PBE run on ScGa (Cmcm) finished: calculated band gap = 0.00 eV
the learned potential PET-MAD (on structures that it relaxed and DFT didn't) run on cubic double perovskite strontium aluminum niobate, ion: H, by: interstitial finished: migration barrier for interstitial H, by a learned potential = 0.53 eV, migration barrier for interstitial H in all three directions, by a learned potential = 0.53 eV
DD-r2SCANH with spin-orbit coupling run on vaterite-type YBO3 (C2/c) finished: calculated band gap = 8.78 eV
r2SCAN run on NaBaH3 (Imma, no. 74) finished: calculated band gap = 2.98 eV
r2SCAN run on PdPtSn2 (P-3m1, no. 164) finished: density = 11.04 g/cm³, energy above competing phases = -1 meV/atom, cohesive energy = 4.60 eV/atom, states at Fermi level = 0.39 per eV per atom
r2SCAN+rVV10 run on Rb2LiScCl6 (Fm-3m, no. 225) finished: density = 2.89 g/cm³, energy above competing phases = -18 meV/atom, cohesive energy = 3.95 eV/atom
PBE run on fluorite-type nickel disilicide finished: net magnetic moment = 0.00 μB/atom
r2SCAN+rVV10 run on LaPtGe (I4_1md, no. 109) finished: calculated band gap = 0.00 eV; vs experiment: band gap = 0 eV (a metal, no gap)
r2SCAN+rVV10 run on BaNi2Si2 (Cmcm) finished: density = 5.31 g/cm³, energy above competing phases = -29 meV/atom, cohesive energy = 4.93 eV/atom, states at Fermi level = 0.31 per eV per atom
PBE run on B2 nickel beryllide(110) surface, spin-unpolarized finished: surface energy = 2.29 J/m2
r2SCAN run on Nb3NiSi3 (C2/m, no. 12) finished: formation energy = -0.70 eV/atom
r2SCAN+rVV10 run on Pd3PaSe4 (P4_2/mmc, no. 131) finished: formation energy = -0.79 eV/atom
PET-OMat, on slabs that it relaxed and DFT didn't run on NbVIn2C (R3m, no. 160) finished: mean surface energy of the equilibrium shape, from slabs that a learned potential alone relaxed = 0.96 J/m², share of the equilibrium shape on its main form of face, from slabs that a learned potential alone relaxed = 56 %, flatness of the equilibrium shape, from slabs that a learned potential alone relaxed = 1.69, elongation of the equilibrium shape, from slabs that a learned potential alone relaxed = 1, sphericity of the equilibrium shape, from slabs that a learned potential alone relaxed = 0.81
Our DFT code (PBEsol) run on Si: silicon with 4 O added and 1 Si removed, structure 69026a finished: energy from the start = -0.26 eV
PBEsol line-up and work functions (HSE06 valence edge cancels) run on Ag/MgS(2 ML)/InP(110) finished: pinning slope S = 0.43
r2SCAN run on Ni6InSb (Fm-3m, no. 225) finished: volume = 12.5 Å³/atom
r2SCAN run on Ba2PdAu (Pmmn, no. 59) finished: volume = 32.3 Å³/atom
r2SCAN run on RhB3S3 (Cm), (010) surface finished: surface energy = 1.00 J/m2
VASP (PBEsol with hybrid band edges) run on Ge_(1−x)Si_x (x = 25%) doped with 10^19.45 cm⁻³ Ga and grown at 900 °C (remark: in holes, at the solubility limit) finished: log10 of the doping limit per cm³ = 20.50
r2SCAN run on Ca3In2O6 (C2/m, no. 12) finished: formation energy = -2.52 eV/atom
PBE run on F–Si(O)(O)–O–Si(NH)–H dimers at +1% strain finished: strain and crowding energy = 1.15 eV per dimer, ionisation energy = 5.21 eV
evGW0 run on ice VIII (dihydrogen monoxide) finished: calculated band gap = 10.00 eV; vs experiment: H2O (ice, P63/mmc): optical gap = 7.4 eV (ultraviolet absorption edge)
r2SCAN run on ZrSn2 (Fddd, no. 70), H_i finished: binding energy of one added H atom = -0.34 eV, volume that one added H atom takes up = 3.9 Å³, change of the cell's net moment with one H atom added = 0.00 μB
r2SCAN+rVV10 run on cubic aluminium arsenide(110) surface finished: semilocal ionisation energy = 5.61 eV, semilocal electron affinity = 3.90 eV; vs experiment: AlAs (F-43m): ionisation energy = 6 eV; AlAs (zincblende, F-43m): electron affinity = 3.5 eV (298 K)